First-principles data

r2SCAN meta-GGA gives NbMo3Co4Si4 [Pm] (remark: the magnetic order is undecided) a largest atomic magnetic moment of 0.64 μ_B, a magnetization of 0.19 T, a magnitude of the spin polarisation P at the Fermi energy of 16 % and an energy advantage of parallel spin alignment over the best alternative arrangement of 0.0 meV per magnetic atom.
r2SCAN+U predicts that Na15W4O20 [P-1] (remark: the magnetic order is undecided) has a largest atomic magnetic moment of 0.66 μ_B, a magnetization of 0.02 T and an energy advantage of parallel spin alignment over the best alternative arrangement of 0.0 meV per magnetic atom.
r2SCAN meta-GGA predicts that Fe2Ga [P4/mmm] has a largest atomic magnetic moment of 2.72 μ_B, a magnetization of 0.00 T, a magnitude of the spin polarisation P at the Fermi energy of 0.00 % and an energy advantage of parallel spin alignment over the best alternative arrangement of -16 meV per magnetic atom.
r2SCAN meta-GGA predicts that Ce2Y15Ta5Tc2O42 [P1] (remark: the magnetic order is undecided) has a largest atomic magnetic moment of 2.30 μ_B, a magnetization of 0.11 T and a magnitude of the spin polarisation P at the Fermi energy of 100 %.
r2SCAN meta-GGA gives MnCo4Al5 [P4/mmm] a largest atomic magnetic moment of 2.74 μ_B, a magnetization of 0.00 T, a magnitude of the spin polarisation P at the Fermi energy of 0.00 % and an energy advantage of parallel spin alignment over the best alternative arrangement of -5 meV per magnetic atom.
r2SCAN meta-GGA predicts that MoCrAl3Si [P2/c] has a largest atomic magnetic moment of 2.68 μ_B, a magnetization of 0.00 T, a magnitude of the spin polarisation P at the Fermi energy of 0.00 % and an energy advantage of parallel spin alignment over the best alternative arrangement of -170 meV per magnetic atom.
r2SCAN+rVV10 gives Cd31TcTe24Se8 [Cmm2] a largest atomic magnetic moment of 3.36 μ_B, a magnetization of 0.00 T and an energy advantage of parallel spin alignment over the best alternative arrangement of -2 meV per magnetic atom.
r2SCAN meta-GGA predicts that iron palladium (FePd) [C2/m] has a largest atomic magnetic moment of 3.24 μ_B, a magnetization of 1.43 T, a magnitude of the spin polarisation P at the Fermi energy of 51 % and an energy advantage of parallel spin alignment over the best alternative arrangement of 19 meV per magnetic atom. Experimentally, FePd (CuAuI type, P4/mmm) has an ordered moment of 2.85 μB (for Fe). Experimentally, FePd (L1_0, P4/mmm) has a saturation magnetisation of 1.382 T (298 K).
r2SCAN+U gives Ba4Cu3O6(SeO3) [R3m] a largest atomic magnetic moment of 0.53 μ_B, a magnetization of 0.00 T and an energy advantage of parallel spin alignment over the best alternative arrangement of -140 meV per magnetic atom.
r2SCAN meta-GGA gives Ba2NdReO6 [C2/m] (remark: 4f moments left out) a largest atomic magnetic moment of 0.84 μ_B, a magnetization of 0.00 T and an energy advantage of parallel spin alignment over the best alternative arrangement of -20 meV per magnetic atom.
r2SCAN+U gives Al3VO6 [P1] a largest atomic magnetic moment of 1.50 μ_B, a magnetization of 0.00 T and an energy advantage of parallel spin alignment over the best alternative arrangement of -11 meV per magnetic atom.
r2SCAN meta-GGA predicts that Ni9Pt7 [R-3m] has a largest atomic magnetic moment of 1.01 μ_B, a magnetization of 0.54 T, a magnitude of the spin polarisation P at the Fermi energy of 46 % and an energy advantage of parallel spin alignment over the best alternative arrangement of 50 meV per magnetic atom.
r2SCAN+rVV10 gives Ba4AsSe3 [I4/mmm] (remark: the magnetic order is undecided) a largest atomic magnetic moment of 0.55 μ_B, a magnetization of 0.00 T, a magnitude of the spin polarisation P at the Fermi energy of 0.00 % and an energy advantage of parallel spin alignment over the best alternative arrangement of -3 meV per magnetic atom.
r2SCAN meta-GGA predicts that AgPd3O6 [Cmmm] has a largest atomic magnetic moment of 0.31 μ_B, a magnetization of 0.08 T, a magnitude of the spin polarisation P at the Fermi energy of 18 % and an energy advantage of parallel spin alignment over the best alternative arrangement of 8.4 meV per magnetic atom.
r2SCAN meta-GGA gives HfNi4Cu [P63mc] (remark: the magnetic order is undecided) a largest atomic magnetic moment of 0.40 μ_B, a magnetization of 0.15 T, a magnitude of the spin polarisation P at the Fermi energy of 58 % and an energy advantage of parallel spin alignment over the best alternative arrangement of 2 meV per magnetic atom.
r2SCAN meta-GGA gives Sc6Ni14PtSi7 [R3m] (remark: the magnetic order is undecided) a largest atomic magnetic moment of 0.04 μ_B, a magnetization of 0.02 T, a magnitude of the spin polarisation P at the Fermi energy of 4 % and an energy advantage of parallel spin alignment over the best alternative arrangement of 4 meV per magnetic atom.
r2SCAN meta-GGA gives LuCoGa [Pnma] a largest atomic magnetic moment of 1.34 μ_B, a magnetization of 0.00 T, a magnitude of the spin polarisation P at the Fermi energy of 0.00 % and an energy advantage of parallel spin alignment over the best alternative arrangement of -78 meV per magnetic atom.
r2SCAN+rVV10 gives LiGdAg15In15Se16S16 [P2] (remark: the magnetic order is undecided) a largest atomic magnetic moment of 6.97 μ_B, a magnetization of 0.05 T and an energy advantage of parallel spin alignment over the best alternative arrangement of 0.0 meV per magnetic atom.
r2SCAN meta-GGA predicts that La7Cu6RhO21 [R-3] has a largest atomic magnetic moment of 0.72 μ_B, a magnetization of 0.00 T and an energy advantage of parallel spin alignment over the best alternative arrangement of -92 meV per magnetic atom.
r2SCAN meta-GGA predicts that 6H-BaTcO3 has a largest atomic magnetic moment of 1.46 μ_B, a magnetization of 0.00 T and an energy advantage of parallel spin alignment over the best alternative arrangement of -307 meV per magnetic atom.
r2SCAN meta-GGA gives Cr4AlB4 [Immm] a largest atomic magnetic moment of 0.63 μ_B, a magnetization of 0.00 T, a magnitude of the spin polarisation P at the Fermi energy of 0.00 % and an energy advantage of parallel spin alignment over the best alternative arrangement of -5 meV per magnetic atom.
r2SCAN meta-GGA predicts that hexagonal Sc3In [P6_3/mmc] has a largest atomic magnetic moment of 0.46 μ_B, a magnetization of 0.24 T, a magnitude of the spin polarisation P at the Fermi energy of 80 % and an energy advantage of parallel spin alignment over the best alternative arrangement of 12 meV per magnetic atom. When it is measured, the ordered moment is 0.045 μB (for Sc, zero-field magnetization extrapolated to T = 0) and the saturation moment per atom is 0.05 μB.
r2SCAN meta-GGA gives ScCo [Pm-3m] a largest atomic magnetic moment of 1.18 μ_B, a magnetization of 0.00 T and a magnitude of the spin polarisation P at the Fermi energy of 0.00 %.
r2SCAN meta-GGA predicts that Pt2FeIn [P4/mmm] has a largest atomic magnetic moment of 3.37 μ_B, a magnetization of 0.00 T, a magnitude of the spin polarisation P at the Fermi energy of 0.00 % and an energy advantage of parallel spin alignment over the best alternative arrangement of -11 meV per magnetic atom.
r2SCAN meta-GGA gives Sc2FeRu2Al [Cmcm] a largest atomic magnetic moment of 2.58 μ_B, a magnetization of 0.33 T, a magnitude of the spin polarisation P at the Fermi energy of 5 % and an energy advantage of parallel spin alignment over the best alternative arrangement of 20 meV per magnetic atom.
r2SCAN meta-GGA predicts that Mn2AlO6 [Cmmm] has a largest atomic magnetic moment of 2.36 μ_B, a magnetization of 0.29 T, a magnitude of the spin polarisation P at the Fermi energy of 95 % and an energy advantage of parallel spin alignment over the best alternative arrangement of -26 meV per magnetic atom.
r2SCAN meta-GGA predicts that NiTi(PO4)2 [C2/m] has a largest atomic magnetic moment of 1.67 μ_B, a magnetization of 0.00 T and an energy advantage of parallel spin alignment over the best alternative arrangement of -2 meV per magnetic atom.
r2SCAN meta-GGA predicts that MnFe4As4 [I4/m] (remark: the magnetic order is undecided) has a largest atomic magnetic moment of 3.42 μ_B, a magnetization of 0.00 T, a magnitude of the spin polarisation P at the Fermi energy of 0.00 % and an energy advantage of parallel spin alignment over the best alternative arrangement of -3 meV per magnetic atom.
r2SCAN meta-GGA gives TiTa4N5 [R-3m] (remark: the magnetic order is undecided) a largest atomic magnetic moment of 0.50 μ_B, a magnetization of 0.00 T, a magnitude of the spin polarisation P at the Fermi energy of 0.00 % and an energy advantage of parallel spin alignment over the best alternative arrangement of 0.0 meV per magnetic atom.
r2SCAN+U gives Mg2VO5 [Pnnm] (remark: the magnetic order is undecided) a largest atomic magnetic moment of 0.75 μ_B, a magnetization of 0.11 T and an energy advantage of parallel spin alignment over the best alternative arrangement of 0.0 meV per magnetic atom.
r2SCAN meta-GGA gives Fe2Co3Al [P-3m1] a largest atomic magnetic moment of 3.00 μ_B, a magnetization of 1.70 T, a magnitude of the spin polarisation P at the Fermi energy of 100 % and an energy advantage of parallel spin alignment over the best alternative arrangement of 141 meV per magnetic atom.
r2SCAN meta-GGA gives Sc2TaNb20S40 [P-1] (remark: the magnetic order is undecided) a largest atomic magnetic moment of 0.13 μ_B, a magnetization of 0.01 T and a magnitude of the spin polarisation P at the Fermi energy of 1 %.